Calculated properties

(201)-oriented BeN4Sc2Si surface (No. 4) by r2SCAN -> E_surf 1.87 J m-2
Ru4O9 (C2/c), (310) surface by r2SCAN -> work function φ 6.48 eV
Cu7P (Fm-3m), no spin by r2SCAN+rVV10 -> mean atomic volume 11.4 Å³/atom
orthorhombic perovskite HfO3Sr (No. 62) by r2SCAN -> mass per unit volume 7.64 g/cm3, formation energy with respect to competing phases -49 meV/atom, cohesive energy (E_coh) 6.99 eV per atom [experiment: density = 7.6 g/cm³ (orthorhombic perovskite)]
LiV(PO4)F (P-1) by r2SCAN+U -> mass per unit volume 3.27 g/cm3, formation energy with respect to competing phases -14 meV/atom
Ba5Zr2P3 (barium zirconium phosphide) (No. 123) by r2SCAN (remark: the magnetic order is undecided) -> largest site-resolved magnetic moment 0.19 μB, saturation magnetisation μ_0M_s 0.00 T, spin polarization ratio at the Fermi energy (absolute value) 0.00 %, energy change from FM to the most stable non-FM ordering -24 meV per magnetic atom
YPtCrO5 (yttrium platinum chromium oxide) (No. 139) by r2SCAN+U -> calculated lowest direct bandgap 0.51 eV
Mn2Ga2C (manganese gallium carbide) (No. 194) by r2SCAN -> mean atomic volume 12.6 Å³/atom
Li3MgFe4As4 (Pmm2) by r2SCAN -> mass per unit volume 4.97 g/cm3, formation energy with respect to competing phases 15 meV/atom, cohesive energy (E_coh) 3.52 eV per atom
Fe3RuO6 (iron ruthenium oxide) (No. 206) by r2SCAN+U (remark: the magnetic order is undecided) -> largest site-resolved magnetic moment 3.92 μB, saturation magnetisation μ_0M_s 0.00 T
V2Mn3C3 (C2/m), (10-1) surface by r2SCAN -> E_surf 1.49 J m-2
B2Mn6Si (No. 71) by r2SCAN -> mean atomic volume 10.5 Å³/atom
CdCr2Te4 (cadmium chromium telluride) (No. 227) by r2SCAN+rVV10 -> modulus of rigidity (G) 23 GPa, elastic modulus (E) 60 GPa
Nb8Mn12Be3Al (P2/m), (001) surface by r2SCAN -> E_surf 2.33 J m-2
Be15Al4O21 (Cm), gap: HSE06, wavelength: 150, thickness: 500 by an independent-particle absorption spectrum (r2SCAN, shifted to HSE06's gap) -> calculated absorption onset relative to the band gap 0.01 eV, 150 nm refractive index 1.91, Δn at 150 nm 0.018
K3MoCr2H12 (potassium molybdenum chromium hydride) (No. 12) by HSE06 -> calculated lowest direct bandgap 2.75 eV
BaCuFeF6 (barium copper iron fluoride) (No. 19) by r2SCAN+U -> largest site-resolved magnetic moment 3.43 μB, saturation magnetisation μ_0M_s 0.00 T, energy change from FM to the most stable non-FM ordering -6 meV per magnetic atom
Mn3AlAs3 (manganese aluminum arsenide) (No. 20) by r2SCAN+rVV10 -> E_f -0.38 eV per atom
Bi4Te5 (bismuth telluride) (No. 12) by HSE06+D3 -> E_f -0.22 eV per atom [experiment: Bi4Te5 (P-3m1): formation enthalpy = -149.2 kJ/mol, or -0.1718 eV/atom (powder, 298 K, EMF of concentration cells)]
Sr2HfS4 (P21/c), (10-2) surface by r2SCAN+rVV10 -> E_surf 0.65 J m-2
SrCa2In2N4 (strontium calcium indium nitride) (No. 11) by r2SCAN -> largest site-resolved magnetic moment 0.26 μB, saturation magnetisation μ_0M_s 0.00 T, spin polarization ratio at the Fermi energy (absolute value) 0.00 %
VPdSb2 (vanadium palladium antimonide) (No. 164) by r2SCAN+rVV10 -> modulus of rigidity (G) 36 GPa, elastic modulus (E) 97 GPa
Cu3ZrO4 (P-1) by r2SCAN -> E_f -1.72 eV per atom
hulsite (BFe3O5) by r2SCAN+U (remark: the magnetic order is undecided) -> magnetic moment per atom 0.00 Bohr magnetons per atom
LaN2OTa (No. 46) by HSE06 -> calculated lowest direct bandgap 2.43 eV [experiment: LaN2OTa (alloy, Imma): band gap = 2.0 eV (optical measurement)]
BaF6Si (No. 166) by r2SCAN -> mean atomic volume 13.1 Å³/atom [experiment: volume = 13.08 Å³/atom (diffraction)]
TiCu3Au2 intermetallic (No. 12) by r2SCAN -> largest site-resolved magnetic moment 0.64 μB, saturation magnetisation μ_0M_s 0.00 T, spin polarization ratio at the Fermi energy (absolute value) 0.00 %, energy change from FM to the most stable non-FM ordering -12.6 meV per magnetic atom
AcNiO3 (Pm-3m) by r2SCAN -> magnetic moment per atom 0.20 Bohr magnetons per atom
Th2OsAl3 intermetallic (No. 194) by r2SCAN -> magnetic moment per atom 0.00 Bohr magnetons per atom
Ag3GaI4 (silver gallium iodide) (No. 3) by r2SCAN+rVV10 -> mean atomic volume 32.3 Å³/atom
Cs6K2AuTl11 intermetallic (No. 167) by r2SCAN -> magnetic moment per atom 0.00 Bohr magnetons per atom
WO2 (tungsten oxide) (No. 194) by r2SCAN+rVV10 -> mass per unit volume 10.54 g/cm3, cohesive energy (E_coh) 6.79 eV per atom [experiment: WO2 (P21/c): cohesive energy = 6.63 eV per atom (atomization enthalpy at 298 K, from measured heats, thermochemical cycle); WO2 (monoclinic, P21/c): density = 10.8 g/cm³ (298 K)]